A (110) film of GdHg (about 13 Å thick, with Mn for the outermost Gd) was studied in hybrid DFT (HSE06), where its net moment equals 3.25 μB/atom.

Within hybrid DFT (HSE06), Hf$_{2}$Co$_{4}$Ga$_{3}$ (space group C2/m) is found to have a net moment of 0.56 μB/atom.

UPTe (space group I4/mmm) was studied in PBEsol+SOC (remark: doubtful), where its net moment equals 0.34 μB/atom. In the lab, it shows a saturation moment per atom of 0.4567 μB (5 K, spontaneous moment from easy-axis magnetisation).

ErAu$_{2}$In (space group Fm$\bar{3}$m) was studied in DFT (PBEsol), where its net moment equals 0.64 μB/atom.

Within DFT (LDA), VMoSn$_{3}$Te$_{10}$ (space group Cm) (remark: doubtful: the smearing may have much effect on the result) is found to have a net moment of 0.03 μB/atom.

MoMn$_{2}$Al(110) surface (space group Fm$\bar{3}$m) (8.2 Å film) was studied in DFT (PBEsol), where its net moment equals 0.55 μB/atom.

Within vdW-DF2, the (110) surface of rutile VO2 (space group P42/mnm) (9.6 Å film) is found to have a net moment of 0.33 μB/atom.

Within hybrid DFT (HSE06), ZnMoF6 (space group C2/m) is found to have a net moment of 0.25 μB/atom.

Mn$_{3}$Ni$_{2}$(110) surface (space group P4/mmm) (7.8 Å film) was studied in HSEsol, where its net moment equals 2.86 μB/atom.

Ru$_{2}$CoAl$_{3}$(101) surface (space group P4/mmm) (8.4 Å film) was studied in DFT (PBEsol), where its net moment equals 0.10 μB/atom.

YTiO$_{3}$ (space group R3c) was studied in hybrid DFT (HSE06), where its net moment equals 0.20 μB/atom. Experiment gives YTiO3 (orthorhombic GdFeO3-type perovskite, Pnma) a saturation moment per atom of 0.16 μB (single crystal, magnetometry).

Within DFT (r2SCAN), a (100) film of Mn2AlSi (about 8 Å thick (on the ordered crystal's own axes)) is found to have a net moment of 1.45 μB/atom.